Crystal; Symmetry; System; Functional; Remark; Result; expt.
HfTi3AlN3; P-6m2; -2% uniaxial strain along [11-20]; rSCAN; -; average DOS within approximately ±0.4 eV of the Fermi level 0.262 states/eV per atom; -
CuInOTe; Pmm2, orthorhombic; lattice fixed to that of ScCuOTe; WC; doubtful; average DOS within approximately ±0.2 eV of the Fermi level 0.286 states/eV per atom; -
In₃N₆Sc₂Y; P3m1, trigonal; -; PET-MAD-S 1.6 (machine-learned potential); -; incompressibility 181 GPa; -
HfN₄Si₂; Imma, orthorhombic; -; MACE-MPA-0+D3(BJ) (machine-learned potential); -; formation energy per atom -1.11 eV per atom; -
CdO₄Sn₃; P4mm, tetragonal; -; PBE+D3; -; hole effective mass (harmonic mean over directions) 0.940 m_e; -
BePS₄Y₃; P4̄3m, cubic; ε_biax = -1.5% in the (001) plane; r²SCAN; -; calculated electronic band gap 1.86 eV; -
CrMo₃S₄Se₄; P3m1, trigonal; -1.6% strain applied along the [112̄0] axis; rVV10; doubtful: the gap is so narrow that the bands may be crossed or inverted; calculated electronic band gap 0.02 eV; -
Sb₂Se₂Te; R3m, rhombohedral; ε_biax = +1% in the (0001) plane; PBE+D3(BJ); -; volume per atom 28.1 Å^3/atom; unstrained Sb2Se2Te (R3m): volume = 28.79 Å³/atom (diffraction)